tantalum titanium silicide Ta<sub>2</sub>TiSi<sub>6</sub> [C222] / PET-OMat-S (machine-learned potential) / volume per atom: 15 Å^3/atom
sylvite (KCl), at 2 gigapascals / r²SCAN / volume per atom: 29 Å^3/atom; vs lab value: KCl (Fm-3m) at ambient pressure: volume = 30.94 Å³/atom (diffraction)